| formula | space group | system | experimental value | functional | remark | magnetization M [μB/atom] |
|---|---|---|---|---|---|---|
| FeCo2Ga | Fm-3m | - | saturation moment per atom = 1.29 μB (at 4.2 or 5 K) | v2-sregTM | - | 1.25 |
| AgAu₇CoSn₃ | Imm2 | - | - | HISS | doubtful | 0.15 |
| chromium(III) telluride | R3̄ | - | CrTe1.5 (alloy, P-31c): saturation moment per atom = 0.72 μB (5 K, magnetisation isotherm) | DFT (PBEsol) | - | 1.21 |
| Fe₃Ta₂V | R3̄m | - | - | vdW-DF2 | - | 0.42 |
| CoFe₄Ge₂Ir | P4̄m2 | - | - | DFT (r2SCAN) | - | 1.40 |
| CoNi₄Pd | C2/m | ε_[100] = -1.5%, uniaxial | - | DFT (r2SCAN) | - | 0.88 |
| Co₂MgTa | Fm3̄m | at the lattice parameters of MgTaIr₂ | - | SCAN | - | 0.50 |
| CrCuPd₆ | P4/mmm | - | - | DFT (PBEsol) | not the ground state | 0.31 |
| Au₃Fe₂Ir₂Pt | Pmmm | +1.6% (010) biaxial strain | - | DFT (PBEsol) | - | 1.04 |
| Cu₄O₃ | I4₁/amd | +1.5% [100] uniaxial strain, lateral dimensions fixed | - | DFT (PBEsol) | - | 0.13 |
| FeHgPt₆ | P4/mmm | at the lattice parameters of FePt₆Zn | - | DFT (PBEsol) | - | 0.51 |
| NiO₄Y₂ | I4/mmm | at the lattice parameters of La₂NiO₄ | - | DFT (PBEsol) | - | 0.00 |